Simulation summary

* Au1 Cu1 O1 S1 in R3m: DFT-PBEsol (remark: without LO-TO splitting) top optical phonon 608 cm⁻¹
* S2 Te1 Zn3 in P63mc: rSCAN calculated smallest direct gap 0.741 eV
* Cs1 K1 Se1 Te1 in P3m1, +2.4% strain applied along the [11-20] axis: DFT (LDA) (remark: doubtful: it relaxed to a cell whose proportions differ from the given one's by over 8%) mean electron mass 0.21 electron masses
* Al1 In3 P2 Sb2 in P3m1, using the In3AlAs2Sb2 cell parameters: DFT-r2SCAN mean distance to the nearest neighbour 2.627 Å, mean distance from the P site to its 4 nearest neighbours 2.605 Å
* H6 Mg1 Pb1 Sr1 in P3m1, [0001], [1-100] shear strain component = +2.4%: DFT-PBEsol calculated smallest direct gap 2.018 eV
* ordered MgSe0.5Te0.5 in P-4m2: PBEsol+D3(BJ) calculated smallest direct gap 1.958 eV
* Cl2 H1 K1 in R-3m: DFT-PBEsol lowest optical phonon at the zone centre (negative if imaginary) 84.46 cm⁻¹, mean electronic relative permittivity 2.152, long-wavelength refractive index (mean over directions) 1.467, birefringence (extraordinary less ordinary index) 0.190
* Cd2 Pb3 S3 Te2 in R3m: mBEEF (remark: doubtful: it includes the strain energy of another functional's geometry) energy of formation -0.4 eV per atom
* GaS (gallium monosulfide) in R-3m: rev-vdW-DF2 volume 22 Å³ per atom [experimental value: GaS (P63/mmc): volume = 21.57 Å³/atom (diffraction)]
* Fe5 In1 Mn2 in I4/mmm: DFT-PBEsol bulk modulus 180 GPa
* Mo3 S1 Se7 V1 in P3m1: rVV10 largest spin moment on one atom 0.865 μB
* Be2 S1 Te3 Zn2 in R3m, [11-20], [0001] shear strain component = +1.12%: DFT (LDA) energy relative to the unstrained cell 0.266 meV/atom, shear stress 0.346 GPa